NiIn2TiO6 [P-6m2] was studied in PET-OMat-S (machine-learned potential) (remark: without LO-TO splitting), where its highest phonon wavenumber at q = 0 (without LO–TO splitting) equals 708 cm-1.
S (sulphur) [Pm-3m] (+1.5% uniaxial deformation along [111]) was studied in TPSS (remark: doubtful: the k-mesh, or the interpolation on it, may be too coarse), where its strain energy equals -0.678 meV/atom and its axial stress under uniaxial loading (tensile positive) equals -0.185 GPa.
alpha-gallium(III) nitride (-1% uniaxial deformation along [1-100]) was studied in WC, where its mean atomic volume equals 11.4 Å3/atom. Measurements on unstrained GaN (P63mc) find a volume of 11.52 Å³/atom (diffraction).
ordered Si0.5Ge0.5 [R3m] ((0001)-plane biaxial strain: +1%) was studied in DFT-PBE, where its lowest Γ-point phonon frequency excluding acoustic modes (imaginary reported as negative) equals 89.28 cm-1.
Ag7VO6 [R3] was studied in PBE+U, where its calculated lowest unoccupied minus highest occupied band energy on the Brillouin-zone sampling grid (can exceed the band gap, 0 if smaller than 0.1 eV) equals 0.30 eV.
A sheet of GeSb2Se2Te2 was studied in LDA (VWN), where its calculated smallest direct gap equals 0.586 eV.
Within PET-OMat-S (machine-learned potential), γ-TiH [P42/mmc] (at 5 GPa) is found to have a mean atomic volume of 9.7 Å3/atom.
SnSSe [P2/m] (+3% uniaxial deformation along [001]) was studied in PBE+D3, where its mean atomic volume equals 25.3 Å3/atom.